{"formula": "Al₃O₆Y", "sg": "R3", "case": "-1.2% strain applied along the [0001] axis", "xc": "HSE06@PBE", "calculated smallest direct gap [eV]": 7.010}
{"formula": "Al₄SSe₂Te", "sg": "P3m1", "xc": "r2SCAN+rVV10", "calculated smallest direct gap [eV]": 1.815}
{"formula": "In2Ga2SSe3", "case": "sheet, +2.4% biaxial strain in its plane", "xc": "PBEsol", "calculated smallest direct gap [eV]": 1.290}
{"formula": "AlGaO₃", "sg": "R-3", "xc": "r2SCAN+D4", "calculated smallest direct gap [eV]": 5.213, "experiment": "AlGaO3 (alloy, R-3c): band gap = 6.45 eV (film, XPS energy-loss onset)"}
{"formula": "β-N₄Si₃", "sg": "P6₃/m", "case": "-2.25% equibiaxial strain in (10-10)", "xc": "GFN1-xTB (tight binding)", "calculated smallest direct gap [eV]": 5.059, "experiment": "unstrained N4Si3 (cubic spinel, Fd-3m): band gap = 4.8 eV (powder, soft X-ray absorption and emission spectroscopy)"}
{"formula": "MgS₂Sr", "sg": "R-3m", "case": "+2% strain applied along the [11-20] axis", "xc": "HSE06@PBE", "calculated smallest direct gap [eV]": 3.980}
{"formula": "MgO₆SnZn₄", "sg": "P3m1", "xc": "HSE06@PBE", "calculated smallest direct gap [eV]": 1.324}
{"formula": "ordered Cd₀.₅Zn₀.₅Te", "sg": "R3m", "case": "+2% strain applied along the [11-20] axis", "xc": "HSE06", "calculated smallest direct gap [eV]": 1.390}